According to r²SCAN+rVV10, Pd2SiGeSe6 [Cm] has a volume of 24 Å³/atom.
At the MACE-MPA-0 (machine-learned potential) level, Pd4Pt4Si3Ge [I4mm] shows a volume of 16 Å³/atom.
According to MACE-MPA-0 (machine-learned potential), CCoCr₂ [Pnma] has a volume of 9 Å³/atom.
At the PBEsol level, Al₂Ga₂N₂PSb [Amm2] shows a volume of 17 Å³/atom.
At the PBEsol level, GaInSb₂ [P3m1] shows a volume of 32 Å³/atom.
According to PET-OMat-S (machine-learned potential), AsIn₂Pd₃ [Cmc2₁] has a volume of 19 Å³/atom.
At the SevenNet-0 (machine-learned potential) level, MgSr₂Zn [R3m] shows a volume of 39 Å³/atom.
At the r²SCAN+D3(BJ) level, Se₄SnV [P2/m] shows a volume of 23 Å³/atom.
At the r²SCAN level, Cu2PdCo4Pt [P4/mmm] shows a volume of 12 Å³/atom.
According to r²SCAN, orthorhombic GaLuO₃ has a volume of 11 Å³/atom.
According to EAM (force field), Mo₃Pt₈W [Immm] has a volume of 16 Å³/atom.
At the r²SCAN+D3(BJ)-ATM level, CuScSe₂ [P3m1] shows a volume of 21 Å³/atom.
According to r²SCAN-L, RbHI2 [I4/mcm] has a volume of 37 Å³/atom.
As measured, Rb2CrCl4 (I4/mmm) has a volume of 29.78 Å³/atom (diffraction). According to SevenNet-0 (machine-learned potential), Rb2CrCl4 [I4/mmm] has a volume of 30 Å³/atom.
Measurements on BaTiO3 (R3m) find a volume of 12.84 Å³/atom (diffraction). At the r²SCAN level, BaTiO3 [P21/m] shows a volume of 19 Å³/atom.
At the PBEsol level, BaCaF₂ [R3̄m] shows a volume of 26 Å³/atom.
According to r²SCAN, AlFe₂MnNb₂ [Cmcm] has a volume of 14 Å³/atom.
At the HSE06 level, BeZnS2 [Pna21] shows a volume of 17 Å³/atom.
According to LDA, Bi₃In₂Sb [P6̄m2] has a volume of 29 Å³/atom.
At the MACE-MPA-0 (machine-learned potential) level, Ca₃CuN₂S [P4/mmm] shows a volume of 18 Å³/atom.
Experiment gives O2Sn (P42/mnm) a volume of 11.91 Å³/atom (diffraction). According to r²SCAN, O₂Sn [Fd3̄m] has a volume of 15 Å³/atom.
According to r²SCAN, GeLu₄O₁₄Sn₃ [R3̄m] has a volume of 12 Å³/atom.
According to r²SCAN, CsRbTe3 [Cmc21] has a volume of 45 Å³/atom.
According to r²SCAN, KRb2Sn2Cl8 [P-1] has a volume of 41 Å³/atom.
According to r²SCAN, HgMgSeTe₃Zn₂ [P1] has a volume of 30 Å³/atom.
At the r²SCAN level, PbSe₆Sn₅ [C2/m] shows a volume of 28 Å³/atom.
According to PBEsol, Fe5Pd7 [C2/m] has a volume of 14 Å³/atom.
At the PBEsol level, AgAuSn8 [P2/c] shows a volume of 25 Å³/atom.
At the PBEsol level, YScRhPd [Imm2] shows a volume of 18 Å³/atom.
At the PET-MAD-S 1.6+D3(BJ) (machine-learned potential) level, Ge₃Se₁₂SiSn₂ [P1] shows a volume of 28 Å³/atom.
At the PBEsol level, AgAl₄Co₂Ni [Cmmm] shows a volume of 13 Å³/atom.
At the r²SCAN+D3(BJ) level, Ga₈S₅Se₃ [Cm] shows a volume of 23 Å³/atom.